HSE06 hybrid DFT gives SrAl2GeO6 in R-3 a computed energy gap of 6.14 eV.
Experiment gives BN (hexagonal (hBN), P63/mmc) an optical gap of 5.9 eV (electron energy loss spectroscopy). evGW0 predicts that w-boron nitride in No. 186 has a computed energy gap of 7.52 eV.
r2SCANh predicts that Ga2Se5 in No. 87 has a computed energy gap of 2.41 eV.
r2SCAN meta-GGA predicts that Ca3ErO4 in No. 221 (remark: 4f levels left out) has a computed energy gap of 0.00 eV.